According to BLYP, tetragonal STO has a computed widest gap near the Fermi level of 1.916 eV and a computed gap between filled and empty levels of 1.916 eV. In the lab, SrTiO3 (I4/mcm) shows a band gap of 3.26 eV (perovskite, single crystal, 3 K, optical absorption). At the HSE06 level, the (11-20) face of KZnSb [#187] (film 11.2 angstroms in thickness) shows a computed band gap of 1.23 eV. According to GGA-PBEsol, a neutral Pd vacancy in Co2PdAl3 [P4/mmm] (24-atom cell) has a density of states within about 0.4 eV of the Fermi level of 0.446 states/eV per atom. At the BLYP level, Mn2Al3Ga3 [#21] (remark: doubtful: it includes the strain energy of another functional's geometry) shows an energy of mixing from MnAl3 and MnGa3 in the I4/mmm structure of -9.564 meV/atom. According to HSE12s, Rh5Pd [#123] has a density of states within about 0.2 eV of the Fermi level of 0.952 states/eV per atom. According to HSE06, a neutral Au vacancy (site 2 of 3) in Ni3Au3InSn5 [#156] (36 atoms/cell) has a density of states within about 0.4 eV of the Fermi level of 0.363 states/eV per atom. According to HSE06, a neutral P vacancy (site 1 of 2) in Ga4NP2As [Pm] (32-atom cell, from the pure elements) has a formation energy of 2.98 eV. At the HSE06 level, MnPt6Ni5 [P2/m] shows a computed band gap of 0.00 eV. According to r²SCAN, Y substituting for In in wolframite InTaO4 [P2/c] (1 in 4) has a substitution energy of -5.34 eV. According to HSE06, the (1 1 0) face of IrAu8 [#139] (film 18.2 angstroms in thickness) has a density of states within about 0.2 eV of the Fermi level of 0.396 states/eV per atom. According to r2SCAN+rVV10, a Mn substitutional on Co in L12-ordered CoPt3 (1 of 8 replaced) has a substitution energy of -1.47 eV. At the Stillinger-Weber (force field) level, Zn5HgSe4Te2 [#157] shows a shear modulus (Hill average) of 29.68 GPa, a Young's modulus (Hill average) of 77.93 GPa, an elastic constant C11 of 112.9 GPa, an elastic constant C12 of 52.57 GPa, an elastic constant C13 of 44.89 GPa and an elastic constant C33 of 113.5 GPa. According to r²SCAN, a Sb substitutional on Bi in Ba2BiNbO6 [#12] (1 of 4 replaced) has a substitution energy of -0.17 eV. According to HSE06, SrCaMg4Al4N8 [#1] has a volume of 12.1 Å³ per atom. At the GGA-PBEsol level, Ag2Ga [#10] shows a density of states within about 0.4 eV of the Fermi level of 0.306 states/eV per atom. At the r²SCAN level, the (11-20) face of NaBC [#194] (film 4.2 angstroms in thickness) shows an electron affinity of 2.49 eV.